Calculated properties

marcasite-type FeSe₂, +2% biaxial strain in the (010) plane by WC → volume 16.9 Å³/atom [measured: unstrained FeSe2 (Pnnm): volume 16.61 Å³/atom (diffraction)]
Co2GeWO7 (Cm) by PET-OMat-S (machine-learned potential) → volume 13.2 Å³/atom
HfTi₂NiSi₄ (Pm) by PET-OMat-S (machine-learned potential) → volume 15.4 Å³/atom
MgZn₂Te₃ (P3m1) by r2SCAN → volume 30.2 Å³/atom